According to DFT (LDA), Rb2TeBr6 (space group Fm-3m) has a mean electronic dielectric constant ε∞ of 4.849, a directionally averaged long-wavelength refractive index of 2.202 and a birefringence (ne − no) of 0.000.
At the PW91 level, the point defect Hg_Ag in orthorhombic Mg₂PdAg intermetallic (space group No. 65) (+1.2% (110) epitaxial strain, dopant fraction 1/8) (remark: doubtful: it includes the strain energy of another functional's geometry) shows an energy of substitution of -0.36 eV.
According to DFT (PBEsol), a (100) slab of orthorhombic ordered Ga₀.₅Al₀.₅P (space group No. 31) (5.8 Å thick film) has an E_vac − E_VBM of 5.71 eV.
At the HSE06@PBE level, a 2D slab of Bi₃SbSeTe₅ (remark: doubtful) shows an E_vac − E_VBM of 5.68 eV.
At the DFT (PBEsol) level, monoclinic Si₂CGe (space group No. 8) shows an E_f of 0.17 eV atom⁻¹.
At the DFT (PBE) level, AlFe3Co2Ni2 (space group I4mm) shows a net magnetization of 1.50 Bohr magnetons per atom.
According to RPBE, a (010) slab of orthorhombic HfTi₂CN₂ (space group No. 44) (8.7 Å thick film) has a computed E_gap of 0.00 eV.
At the DFT (PBEsol) level, a (001) slab of pyrite-type RuO₂ (7.2 Å thick film) shows a density of states within about 0.2 eV of the Fermi energy of 0.522 states/eV per atom.
According to DFT (PBE), tetragonal zirconium titanium nitride ZrTi₂N₃ (space group No. 139) has a density of states within about 0.2 eV of the Fermi energy of 0.397 states/eV per atom.
At the PBE+D3(BJ) level, tetragonal magnesium lead oxide MgPbO₂ (space group No. 99) shows a lattice parameter a of 3.998 Å, a lattice parameter c of 4.199 Å, a density ρ of 6.521 g/cc, a mean NN distance of 2.105 Å and a mean interlayer distance of 4.199 Å.
Experiment gives CdSe (P63mc) a formation enthalpy of -144.8 kJ/mol. According to DFT (LDA), zincblende CdSe has an E_f of -0.54 eV atom⁻¹.
At the DFT (PBE) level, HfZr3Mn8 (space group P3m1) (remark: doubtful: it includes the strain energy of another functional's geometry) shows an alloy formation enthalpy from the P63/mmc parent compounds ZrMn₂ and HfMn₂ of 0.485 meV atom⁻¹.
At the DFT (PBEsol) level, KInSn (space group F-43m) shows a lattice parameter a of 7.267 Å.
According to DFT (r2SCAN), rhombohedral ordered Sn₀.₂₅Ge₀.₆₂₅Si₀.₁₂₅ (space group No. 160) has a density of states within about 0.4 eV of the Fermi energy of 0.053 states/eV per atom.
At the DFT (PBE) level, a (001) slab of α-WSi₂ (11.7 Å thick film) shows a density of states within about 0.2 eV of the Fermi energy of 0.501 states/eV per atom.
At the vdW-DF-cx level, MoSSe (space group P-3m1) (remark: doubtful: it includes the strain energy of another functional's geometry) shows an E_f of -0.89 eV atom⁻¹.
According to DFT (LDA), As substituting for Se in Cd3ZnTe2Se2 (space group Cmm2) (12.5% As) has a lattice parameter a of 8.596 Å, a b of 8.688 Å, a lattice parameter c of 6.103 Å, a mean dopant-site bond length (CN = 4) of 2.511 Å and a volume change per atom of -0.338 %.
According to revPBE, rhombohedral ordered La₂Hf₀.₅Zr₁.₅O₇ (space group No. 166) (remark: doubtful) has a hole conductivity effective mass (directional harmonic mean) of 0.805 m0.
At the PET-OMat-S (machine-learned potential) level, the point defect V_Al[0] in WZ AlAs (As-rich environment, 48 atoms per supercell) shows a formation energy of 2.96 eV.
As measured, BN (hexagonal (h-BN), P63/mmc) has a smallest direct gap of 6.4 eV (film, 300 K, photocurrent spectroscopy). According to DFT (r2SCAN), wurtzite BN has a computed direct gap Eg,dir of 8.998 eV.
According to DFT (PBEsol), cubic potassium rubidium chromium fluoride KRbCrF₆ (space group No. 216) (remark: doubtful) has a volume of 16.0 Å³/atom.
At the r2SCAN+rVV10 level, orthorhombic ordered Hf₀.₅Zr₀.₅O₂ (space group No. 47) (remark: doubtful: it includes the strain energy of another functional's geometry) shows an E_f of -3.86 eV atom⁻¹.
According to hybrid DFT (HSE06), the point defect In_W in a sheet of ordered W₀.₅Mo₀.₅S₂ (1 of 6 replaced) has an electron affinity χ of 5.16 eV.
At the DFT (PBEsol) level, a (112̄0) slab of hexagonal Y₂In intermetallic (space group No. 194) (8.0 Å thick film) shows a mean NN distance of 3.147 Å, a geometric slab thickness excluding atomic radii of 5.573 Å and a separation of the closest pair of atoms of 3.023 Å.
At the DFT (LDA) level, a 2D slab of monoclinic magnesium zinc chloride Mg₂ZnCl₆ (space group No. 12) (2-layer slab) shows a cleaving energy of 0.15 J/m².
At the rSCAN level, a neutral As vacancy in wurtzite GaAs (space group P63mc) (36-atom cell, As-rich) (remark: doubtful: it includes the strain energy of another functional's geometry) shows a formation energy of 3.72 eV.
According to DFT (LDA), the point defect V_Ge[0] in trigonal Sn₂GeSeTe₂ (space group No. 156) (24-atom supercell, referenced to the pure elements) has a formation energy of 0.37 eV.
At the DFT (LDA) level, the point defect Cu_Zn (site 6 of 6) in 18R-ZnS (space group No. 160) (x_Cu = 5.56%) (remark: doubtful) shows a total spin magnetic moment of the cell of 0.034 Bohr magnetons and a maximum atom-resolved spin moment of 0.010 Bohr magnetons.
According to PBE+D3(BJ), a 2D slab of monoclinic ordered MoS₁.₅Se₀.₅ (space group No. 12) (layer count 1) has a cleaving energy of 0.53 J/m².
At the DFT (PBEsol) level, a (110) slab of cubic Au (space group No. 229) (6.9 Å thick film) shows a density of states within about 0.2 eV of the Fermi energy of 0.299 states/eV per atom.
At the DFT (LDA) level, the point defect Ga_Al (5-fold site) in tetragonal BaAl₄ intermetallic (space group No. 139) (+1.5% (001) epitaxial strain, dopant fraction 1/20) shows a density of states within about 0.4 eV of the Fermi energy of 0.292 states/eV per atom.
According to DFT (LDA), monoclinic tantalum tungsten selenide TaWSe₄ (space group No. 12) (remark: doubtful) has a density of states within about 0.4 eV of the Fermi energy of 0.453 states/eV per atom.